When the (001) surface of KAt (space group Fm-3m) (14.4 Å film) is calculated with r²SCAN, the calculated smallest valence-to-conduction band gap at the same k-point is 3.781 eV.
We ran PET-OMat-S+D3(BJ) (machine-learned potential) on Al5As3Sb2 (space group Cm) and found that its elastic-constant Debye temperature TD is 332.7 K.
We ran r²SCAN on a (010) film of MnB4 (about 11 Å thick) (remark: doubtful) and found that its net magnetization is 0.21 μ_B/atom.
We ran r²SCAN on a (1 1 0)-oriented surface of Cs₅AgBr₄ (space group I4/mmm) (t_film = 10.8 Å) and found that its surface energy per unit area is 0.09 J/m^2.
When ordered SnS₁.₂₅Se₀.₂₅Te₀.₅ (space group Pm) is calculated with LDA, the near-Fermi-level density of states (DOS, window half-width ≈ 0.4 eV) is 0.240 states/eV per atom.
When tetragonal BaO₂ (space group I4/mmm) is calculated with HSE06, the lattice constant a is 3.805 Å and the lattice parameter c is 6.857 Å. In the lab, it shows a = 3.802, c = 6.779 Å (diffraction).
We ran BLYP on Au on the Mg site (Au_Mg) (site 2 of 2) in beta-MgMoO₄ (space group C2/m) (substitution level 1/4) and found that its total magnetization of the cell is 1 μB and its highest spin moment of any atom is 0.450 μB.
We ran HSE06 on the (110) surface of ScPtPdIn (space group F-43m) (4.6 Å film) and found that its calculated energy band gap is 0.00 eV.
When FeCoGaSi (space group F4̄3m) is calculated with PET-OMat-S (machine-learned potential), the vL (polycrystal) is 6.300 km s⁻¹, the polycrystalline transverse sound velocity is 3.273 km s⁻¹ and the elastic-constant Debye temperature TD is 486.9 K.
When Au on the Cu site (Au_Cu) in RuCo₅Cu₂ (space group P6̄m2) (Au doping level: 12.5%) is calculated with GGA-PBEsol, the near-Fermi-level density of states (DOS, window half-width ≈ 0.4 eV) is 1.015 states/eV per atom, the degree of spin polarisation around EF is -33.91 %, the total magnetization of the cell is 31.46 μB and the highest spin moment of any atom is 1.636 μB.
When a neutral Ba vacancy (V_Ba) in Ba₂Mg₃AlGe₄ (space group P4̄m2) (supercell size: 30 atoms) is calculated with r²SCAN, the mean radial displacement of the defect's first coordination shell (positive outward) is -0.053 Å and the largest displacement of a host atom is 0.650 Å.
We ran GGA-PBEsol on a neutral In vacancy (V_In) (site 2 of 2) in ordered In₀.₆Al₀.₄As (space group C2/m) (supercell size: 30 atoms) and found that its near-Fermi-level density of states (DOS, window half-width ≈ 0.4 eV) is 0.496 states/eV per atom.
We ran r²SCAN on FeCu₂Al₄ (space group Fmmm) and found that its near-Fermi-level density of states (DOS, window half-width ≈ 0.4 eV) is 0.466 states/eV per atom.
When Cd₅HgS₃Se₃ (space group P3m1) is calculated with r²SCAN, the lattice constant a is 4.256 Å and the lattice parameter c is 20.81 Å.
When a (1 0 0)-oriented surface of CoPTe (space group P2₁/c) (t_film = 11.5 Å) is calculated with OFR2, the WF is 4.70 eV.
We ran LDA on HfCuGeSi (space group P4/nmm) and found that its calculated energy band gap is 0.00 eV.
We ran SOGGA on ordered In₂Se₀.₅S₀.₅ (space group Pm) (remark: doubtful: it includes the strain energy of another functional's geometry) and found that its formation energy referenced to the Cmcm phases of In₂Se and In₂S is 5.582 meV/atom.
When Zn₂Se₃O (space group Pn3̄m) is calculated with mBEEF, the average volume per atom is 18.3 Å³/atom.
When a neutral Sb vacancy in In4As3Sb (space group P-4m2) (32-atom cell, from the pure elements) is calculated with LDA (remark: doubtful: it includes the strain energy of another functional's geometry), the formation enthalpy is 2.48 eV.
We ran r2SCAN+D4 on a neutral P vacancy (V_P) (site 4 of 6) in InGaAl₄P₆ (space group P3m1) (48-atom simulation cell, with respect to the elemental phases) and found that its formation enthalpy is 4.57 eV.
When a (112̄0)-oriented surface of Nb₂GaN (space group P6₃/mmc) (t_film = 7.8 Å) is calculated with HSE06, the near-Fermi-level density of states (DOS, window half-width ≈ 0.2 eV) is 0.433 states/eV per atom.
We ran r²SCAN on Hf on the Zr site (Hf_Zr) (8-fold site) in Zr₅Pb₃ (space group P6₃/mcm) (Hf doping level: 5%) and found that its near-Fermi-level density of states (DOS, window half-width ≈ 0.4 eV) is 0.642 states/eV per atom.
When ordered Mg₂Si₀.₇₅Ge₀.₂₅O₄ (space group Pm) is calculated with r²SCAN, the average distance from Si to its 4 nearest neighbors is 1.642 Å and the average distance from Ge to its 4 nearest neighbors is 1.758 Å.
We ran SevenNet-0 (machine-learned potential) on ordered Mg₀.₅Cd₀.₅S (space group Cm) and found that its average volume per atom is 24.6 Å³/atom.
When a (0 1 0)-oriented surface of ordered Ge₂.₅Si₁.₅C (space group Imm2) (t_film = 5.4 Å) is calculated with r2SCAN+SOC (remark: doubtful: it includes the strain energy of another functional's geometry), the surface energy per unit area is 1.05 J/m^2.
We ran MACE-MPA-0 (machine-learned potential) on CoNiZnGe (space group F4̄3m) and found that its E_form is -0.17 eV per atom.
We ran LDA on a (0 0 1)-oriented surface of TiCoNi₂Si₂ (space group P2₁/m) (t_film = 13.9 Å) (remark: doubtful: it includes the strain energy of another functional's geometry) and found that its surface energy per unit area is 3.05 J/m^2.
When a (1 1 0)-oriented surface of Ca₂AuGa (space group P4/mmm) (t_film = 7.6 Å) is calculated with PET-OMat-S (machine-learned potential), the surface energy per unit area is 0.61 J/m^2.
When a neutral H interstitial in Hf3Ti2N5 (space group I4/mmm) (50-atom cell, from the pure elements) is calculated with HSE06 (remark: doubtful: it includes the strain energy of another functional's geometry), the formation enthalpy is 1.80 eV.
When a (0 0 1)-oriented surface of VMo (space group P4/nmm) (t_film = 12.2 Å) is calculated with r2SCAN+D3(BJ)+SOC (remark: doubtful: it includes the strain energy of another functional's geometry), the surface energy per unit area is 4.08 J/m^2.
We ran GGA-PBEsol on CdHgZnS₃ (space group C2) and found that its orientationally averaged effective hole mass (harmonic average) is 0.652 m_e.
We ran GGA-PBEsol on a neutral Cu vacancy (V_Cu) (next to 6 Co, 2 Cu and 4 Ni) in Co₅Ni₃Cu₂ (space group Pm) (40-atom simulation cell, with respect to the elemental phases) (remark: doubtful: it relaxed to a cell whose proportions differ from the given one's by over 8%) and found that its formation enthalpy is 1.46 eV.